## Fe4Pd6ZnAg (space group I4/mmm)
r²SCAN results
volume per atom: 14.2 Å³/atom

## ordered In₀.₂₅Al₀.₇₅As (space group Cm)
HSE06 results
volume per atom: 24.2 Å³/atom

## indium orthovanadate-V, under biaxial strain of +3% in the (001) plane
MACE-MPA-0 (machine-learned potential) results
volume per atom: 11.9 Å³/atom
experiment: unstrained InVO4 (Cmcm): volume 13.53 Å³/atom (diffraction)

## Zr2GaC (space group R-3m)
PET-MAD-S 1.6 (machine-learned potential) results
volume per atom: 17.0 Å³/atom

## HgPt₃Al₈ (space group Pm3̄m)
GGA-PBEsol results
volume per atom: 17.8 Å³/atom

## ScGe₂TaO₆ (space group Amm2)
GGA-PBEsol results
volume per atom: 13.2 Å³/atom

## B2 nickel monoaluminide
HISS results
volume per atom: 11.6 Å³/atom
experiment: volume 11.96 Å³/atom (diffraction)

## Nb2Ti2CN2 (space group Imm2)
SevenNet-0 (machine-learned potential) results
volume per atom: 11.8 Å³/atom

## RbHgScF6 (space group P312), +1.2% uniaxial strain along [11-20]
vdW-DF-C09 results
volume per atom: 18.6 Å³/atom

## CaZn (space group Pm3̄m)
BEEF-vdW results
volume per atom: 25.9 Å³/atom

## HgGa₄Sb₄Te (space group R3m), uniaxially strained by -2% along [112̄0]
GGA-PBEsol results
volume per atom: 29.3 Å³/atom

## Ba3MgO (space group Pm-3m), +2% biaxial strain in the (001) plane
r²SCAN results
volume per atom: 35.5 Å³/atom

## ScPtC₂ (space group P4/nmm)
optB88-vdW results
volume per atom: 12.5 Å³/atom

## HfZr₂PbO₈ (space group I4̄2m), at a pressure of 5 GPa
r²SCAN results
volume per atom: 11.4 Å³/atom

## Ti₂WAl (space group P4/mmm)
PET-OMAD-S (machine-learned potential) results
volume per atom: 15.8 Å³/atom

## CsRb₄AgO₂Te (space group P4/mmm)
GAM results
volume per atom: 37.8 Å³/atom